Calculated properties

Compound & Space group & Case & Functional & Remark & Calculated lowest direct bandgap [eV] & measured \\
\hline
Mg$_5$CdS$_2$Se$_2$Te$_2$ & P1 & in the Mg$_5$ZnS$_2$Se$_2$Te$_2$ lattice & HSE06 & - & 2.765 & - \\
bromosilane (SiH$_3$Br) & Pmn2$_1$ & - & HSE06+D3 & - & 5.847 & - \\
double perovskite tricalcium tungstate & - & strained +1.5% in shear between [100] and [010] & PBEsol & - & 3.410 & - \\
ordered LiIn$_{0.5}$Ga$_{0.5}$O$_2$ & I-4 & - & SCAN+rVV10 & - & 2.759 & - \\
ordered Cd$_{0.25}$Zn$_{0.75}$Se & R3m & (11-20) plane strained biaxially by -1.2% & optB88-vdW & - & 0.711 & Cd0.25Zn0.75Se (alloy, F-43m): band gap 2.46 eV (film, 15 K, photoluminescence) \\
LaIn2BiTe4 & P2/m & +2.4% biaxial strain in the (001) plane & HISS & doubtful: the gap is so narrow that the bands may be crossed or inverted & 0.963 & - \\
TiSiC$_2$ & Pmc2$_1$ & - & B3LYP & - & 1.901 & - \\
Ca2VAsO7 & Cm & +1% uniaxial strain along [100] & DD-r2SCANH & - & 7.131 & - \\